DFT results

Q: What does r2SCAN give for trigonal Al3Mn4V2 (10-12) [P-3m1, No. 164]?
A: The γ_surf is 2.0 J/m2.

Q: What does r2SCAN give for monoclinic Al9Rh2 [P2_1/c, No. 14]?
A: The net spin moment is 0.0 μ_B/atom.

Task: estimate the r2SCAN result for hexagonal MnSc6Sb2 [P-62m, No. 189].
Answer: G-modulus 42 GPa and elastic modulus (E) 105 GPa

Task: estimate the HSE06 result for rhombohedral InZnSbSe [R3m, No. 160].
Answer: calculated Eg (direct) 0.20 eV and calculated band-gap energy (incl. SOC) 0.00 eV

Q: What does HSE06 give for orthorhombic AlCa3As3 [Pnma, No. 62]?
A: The volume is 25 Å³ per atom.

Task: estimate the r2SCAN result for monoclinic Ba3Si2As4 [C2/c, No. 15].
Answer: calculated band-gap energy 1.1 eV

Task: estimate the r2SCAN+rVV10 result for monoclinic RuNdCa2O6 [Pc, No. 7] (remark: 4f moments left out).
Answer: largest local moment 1.60 μB, volume magnetization μ0M 0.00 T and FM stabilisation energy against the most favourable competing order -16 meV per magnetic atom

Q: What does HSE06 give for orthorhombic CuNaS2 [Pnnm, No. 58]?
A: The calculated band-gap energy is 1.4 eV.

Task: estimate the HSE06 result for cubic Tm2O3 [Ia-3, No. 206] (remark: 4f levels left out).
Answer: calculated band-gap energy 5.6 eV
In the lab, it shows a band gap of 5.48 eV (optical spectra).

Task: estimate the r2SCAN+U result for tetragonal MoLa2O5 [P4/m, No. 83].
Answer: formation energy from the elements -3.2 eV per atom

Task: estimate the r2SCAN+U result for Li3Zn3Ti6O16 [P21].
Answer: mass density 4.28 g/cc and energy relative to competing phases 6 meV/atom

Q: What does r2SCAN give for tetragonal ZnCd2 [P4_2/mnm, No. 136] (nonmagnetic calculation)?
A: The volume is 24 Å³ per atom.

Task: estimate the r2SCAN+U result for rhombohedral AlFe3Li4O8 [R-3m, No. 166].
Answer: energy lowering from the most stable collinear to a spiral spin structure 0.3 meV per magnetic atom

Task: estimate the r2SCAN result for tetragonal Mo2N (1 0 1) [I4_1/amd, No. 141].
Answer: γ_surf 2.3 J/m2

Q: What does r2SCAN+U give for Ruddlesden–Popper V2Sr3O7?
A: The mass density is 5.24 g/cc and the energy relative to competing phases is 9 meV/atom.

Task: estimate the r2SCAN+rVV10 result for the (102) surface of Cu4Te3S [Pmn21].
Answer: γ_surf 0.5 J/m2

Task: estimate the r2SCAN result for tetragonal Zn2GeS4 [I-42m, No. 121].
Answer: formation energy from the elements -0.7 eV per atom

Q: What does r2SCAN give for Sc3TiO6 [R-3] (remark: the magnetic order is undecided)?
A: The largest local moment is 0.67 μB, the volume magnetization μ0M is 0.10 T and the FM stabilisation energy against the most favourable competing order is 0.0 meV per magnetic atom.

Task: estimate the r2SCAN result for monoclinic Sc4Te5Se [C2/m, No. 12].
Answer: calculated band-gap energy 0.0 eV

Q: What does r2SCAN+rVV10 give for sinhalite (AlMgBO4)?
A: The mass density is 3.48 g/cc, the energy relative to competing phases is -16 meV/atom and the cohesive energy is 6.40 eV per atom.
In the lab, AlMgBO4 (Pnma) shows a density of 3.48 g/cm³ (sinhalite, single crystal, natural gem, some iron).

Task: estimate the HSE06+D3 result for triclinic C11H15BF2 [P-1, No. 2].
Answer: calculated band-gap energy 4.4 eV

Q: What does r2SCAN give for pyrochlore Y2Ti2O7 [Fd-3m]?
A: The bulk modulus B0 is 204 GPa.
Experiment gives Y2Ti2O7 (Fd-3m) a bulk modulus of 170.7 GPa (single crystal, resonant ultrasound spectroscopy).

Task: estimate the r2SCAN result for tetragonal Au3CaSi [P4/nmm, No. 129].
Answer: bulk modulus B0 94 GPa

Q: What does G0W0 with the Bethe-Salpeter equation (from r2SCAN) give for hexagonal Li2O2 [P63/mmc]?
A: The calculated optical gap E_opt from G_0W_0 plus the Bethe-Salpeter equation is 4.50 eV, the lowest direct exciton energy (G0W0+BSE) is 4.50 eV and the calculated binding energy of the exciton associated with the optical gap is 1.97 eV.
In experiments on it, the optical gap is 3.0 eV (powder, 295 K, UV/Vis diffuse reflectance).

Task: estimate the r2SCAN result for NaSbP2S6 [P21].
Answer: volume 24 Å³ per atom

Task: estimate the G0W0 from r2SCAN, before the exciton result for triclinic C14H7O3N2Cl2F [P-1, No. 2].
Answer: calculated Eg (G0W0, no excitonic correction) 4.65 eV

Q: What does HSE06 give for rhombohedral VCr3MgS8 [R3m, No. 160]?
A: The calculated Eg (direct) is 1.13 eV.

Task: estimate the r2SCAN result for cubic CoFeVGe [F-43m, No. 216].
Answer: G-modulus 94 GPa and elastic modulus (E) 246 GPa

Q: What does r2SCAN+rVV10 give for monoclinic AlLiAs2O7 [C2, No. 5]?
A: The bulk modulus B0 is 123 GPa.

Task: estimate the r2SCAN+rVV10 result for monoclinic ScP3O9 [Cc, No. 9].
Answer: mass density 2.77 g/cc, energy relative to competing phases 6 meV/atom and cohesive energy 5.81 eV per atom
Experimentally, ScP3O9 (I-43d) has a density of 2.53 g/cm³ (calculated from X-ray cell).

Task: estimate the r2SCAN result for μ-Fe7Nb6.
Answer: volume 14 Å³ per atom

Task: estimate the r2SCAN result for Sr3ZnAs2O9 [P-3m1].
Answer: bulk modulus B0 152 GPa